crystal; space group; system; functional; remark; calculated band gap [eV]; expt.
BAlP₂; R3m; (11-20) surface, thickness t = 8.8 Å; revTPSS; -; 0.49; -
CsKBr₂; P-3m1; (11-20) surface, thickness t = 4.7 Å; HSE06@PBE; -; 5.45; -
tetradymite-type Bi₂Se₂Te; -; free-standing 2D crystal, 2-layer slab; LDA; -; 0.62; bulk Bi2Se2Te (alloy, R-3m): band gap 0.25 eV (ARPES at 10-80 K)
HfSTe; P63mc; sheet, 4 layers; r²SCAN; doubtful: so small a gap may close between the k-points; 0.08; -